DFT results

1. RbPO3 [P21/c]: DFT-HSE06 E_f -2.4 eV atom⁻¹; vs measured: formation enthalpy = -1237 kJ/mol, or -2.565 eV/atom (298.15 K, National Bureau of Standards evaluation of decomposition pressures)
2. (110) cubic ZnCo2Si surface [Fm-3m], 3.9 Å film: vdW-DF3-opt2 (remark: doubtful: it includes the strain energy of another functional's geometry) surface energy per unit area 2.0 J/m2